Hg<sub>2</sub>ZnTe<sub>3</sub> (I4/mmm) by MACE-MPA-0 (machine-learned potential) → C<sub>44</sub> 12.69 GPa, Poisson's ratio ν<sub>H</sub> in the Hill approximation 0.345, aggregate compressional wave velocity V<sub>P</sub> 2.703 km/s, v<sub>t</sub> (polycrystal) 1.316 km/s, Debye temperature from elastic constants 145.0 K
SrCoGaO<sub>6</sub> (P312), keeping the SrIrGaO<sub>6</sub> lattice by r2SCAN meta-GGA → ⟨d<sub>NN</sub>⟩ 1.936 Å, mean distance d<sub>avg</sub> of the 6 nearest atoms from the Co site 1.837 Å
SrCaNb2O6 (Pmn21) by WC → density of electronic states g(E) within roughly 0.4 eV on either side of the Fermi level 0.296 states/eV per atom
CTe2 (Pnma) by r2SCAN+D3(BJ) → ρ 4.243 g cm⁻³, ⟨d<sub>NN</sub>⟩ 1.906 Å, unit-cell edge length b 7.155 Å, lattice constant c 6.395 Å, average distance from the Te site to its first coordination shell 1.906 Å
Al<sub>2</sub>B<sub>4</sub>As<sub>3</sub>PSb<sub>2</sub> (Cm), uniaxial [010] strain of +1.5% by GGA-PBEsol → volume 17.8 Å^3/atom
GaAlNSb (Pm) by r2SCAN meta-GGA → ρ 5.279 g cm⁻³, ⟨d<sub>NN</sub>⟩ 2.122 Å
VSe<sub>5</sub> (Cmcm), ferromagnetic by r2SCAN+D3(BJ) → heat of formation -0.41 eV/atom
BaNi<sub>2</sub>Si (P6<sub>3</sub>/mmc) by HSE06 hybrid DFT → heat of formation -0.43 eV/atom
cubic ScF<sub>3</sub>, uniaxial [110] strain of -3% by DFT-LDA → volume 15.5 Å^3/atom; vs lab value: unstrained ScF3 (Pm-3m): volume = 16.15 Å³/atom (300 K, diffraction)
SrCrO<sub>2</sub> (P4/mmm), keeping the SrCuO<sub>2</sub> lattice by PBEsol+DMFT → maximum dynamically screened moment of a d shell in the paramagnetic state 3.783 μB, largest instantaneous d-shell magnetic moment 3.863 μB
TiRhPdGa (F-43m), keeping the MnRhPdGa lattice by OFR2 → density of electronic states g(E) within roughly 0.2 eV on either side of the Fermi level 0.796 states/eV per atom, average band velocity magnitude at E<sub>F</sub> 2.863 10⁵ m/s
CaIrO3-type MnGeO<sub>3</sub> by r2SCAN meta-GGA (remark: not the ground state) → volume 9.7 Å^3/atom; vs lab value: MnGeO3 (Pbca): volume = 12.20 Å³/atom (diffraction)
AlGa<sub>5</sub>N<sub>5</sub>As (P3m1), at 6 GPa by r2SCAN+rVV10 → ΔV/V -3.465 %
CdPb<sub>4</sub>S<sub>5</sub> (I4/mmm), uniaxial [100] strain of +2% by GGA-PBEsol → volume 24.9 Å^3/atom
FeCo3Pd3 (R3m) by EAM (force field) → volume 13.0 Å^3/atom
LiLuF4 (I41/a) by r2SCAN meta-GGA → theoretical E<sub>gap</sub> 8.06 eV; vs lab value: band gap = 10.4 eV (scheelite, single crystal)